DFT results

With PBE+D3(BJ), we obtain for the neutral point defect V_Te (next to 2 Pt and 1 Sn) in SnPtTe₄ [P2/m] (24-atom supercell, referenced to the pure elements) a defect formation energy of 1.44 eV. With HSE06@PBE, we obtain for 4H-tin(IV) selenide [P6₃mc] a calculated band gap of 0.73 eV. When SnSe2 (trigonal, P-3m1) is measured, the band gap is 0.97 eV (indirect). With PBEsol, we obtain for copper indium diselenide [R3m] a volume of 24.0 Å³ per atom. Measurements on CuInSe2 (I-42d) find a volume of 24.26 Å³/atom (diffraction). With PBE, we obtain for a neutral Ge-on-Al antisite in NaAlGe [P4/nmm] (24-atom cell, from the pure elements) a defect formation energy of 0.63 eV. Calculations on the neutral point defect V_Mg in magnesium metasilicate [R32] (40 atoms/cell) with PBE yield a mean outward shift of the defect site's first shell of neighbours of 0.087 Å and a largest shift of a host atom of 0.353 Å. Calculations on PtPdSi2 [P21/m] with rSCAN yield a density of states within about 0.4 eV of the Fermi level of 0.245 states/eV per atom. With RPBE, we obtain for Sn substituting for Ti in La2TiBiO6 [R3] (1 in 4) (remark: doubtful: it includes the strain energy of another functional's geometry) a substitution energy of 5.28 eV. Calculations on MgYTl [P6̄2m] with r2SCAN (remark: doubtful) yield a density of states within about 0.2 eV of the Fermi level of 0.147 states/eV per atom. Calculations on the (110) surface of Pb2SSe [P4mm] (15.3 Å film) with HSE06@PBE yield a calculated band gap of 1.18 eV. Experiment gives bulk PbS0.5Se0.5 (alloy, Fm-3m) a band gap of 0.33 eV (300 K). With optB86b-vdW, we obtain for a sheet of BiSbSe₂Te (remark: doubtful: it includes the strain energy of another functional's geometry) an energy of mixing from Bi2Se2Te and Sb2Se2Te as such sheets of 0.779 meV/atom. With HSE06@PBE, we obtain for the (10-10) surface of CdZn2Se3 [P63mc] (7.1 Å film) an electron affinity of 3.76 eV. Calculations on the (10-10) surface of Ti2HfCN2 [P-3m1] (8.0 Å film) with SevenNet-l3i5 (machine-learned potential) yield a surface energy of 2.50 J/m². Calculations on LuZrPt2Au2 [Cm] with PBEsol yield a calculated band gap of 0.00 eV. Calculations on the (100) surface of Cd4ZnS3Se2 [Imm2] (4.1 Å film) with optB86b-vdW (remark: doubtful: it includes the strain energy of another functional's geometry) yield a surface energy of 0.42 J/m². With PBE, we obtain for the (0001) hcp nickel surface [P6₃/mmc] (8.2-Å-thick slab) a net moment of 0.64 μB per atom. Calculations on Cl substituting for Se (next to 3 Nb) in NbMoSe4 [P-6m2] (1 in 16) with PBEsol (remark: doubtful: it includes the strain energy of another functional's geometry) yield a substitution energy of -1.06 eV. Calculations on the (11-20) surface of δ-WN [P-6m2] (8.6 Å film) with SevenNet-0 (machine-learned potential) yield a surface energy of 1.02 J/m². Calculations on the neutral point defect V_Mo in ordered W₀.₅Mo₀.₅Te₂ [P6̄m2] (in-plane strain: -1.5% biaxial, plane: (0001), cell size: 24 atoms, μi = μi(pure element)) with rev-vdW-DF2 yield a defect formation energy of 2.99 eV. With rev-vdW-DF2, we obtain for the point defect Bi_Ge (next to 1 S and 2 Se) in ordered Sn₀.₂₅Ge₀.₇₅S₀.₂₅Se₀.₇₅ [Pm] (1 of 12 replaced) (remark: doubtful: it includes the strain energy of another functional's geometry) a substitution energy of 0.58 eV. Calculations on the (111) surface of fluorite-type CoSi2 [Fm-3m] (15.5 Å film) with PBE yield a mean distance to the nearest neighbour of 2.307 Å, a distance between the film's outermost nuclei of 13.70 Å and a shortest distance between two atoms of 2.286 Å. With PBE, we obtain for the (11-20) surface of GaAlNAs [P3m1] (7.2 Å film) a surface energy of 0.08 J/m². With PBEsol, we obtain for Fe₄Ni [I4/m] an energy of formation of 0.04 eV per atom. Calculations on ordered In₀.₄Ga₀.₆As [C2] with PBEsol yield a volume of 24.9 Å³ per atom. With PBE, we obtain for the (010) W₂Ag surface [Fmmm] (11.1-Å-thick slab) a surface energy of 2.02 J/m².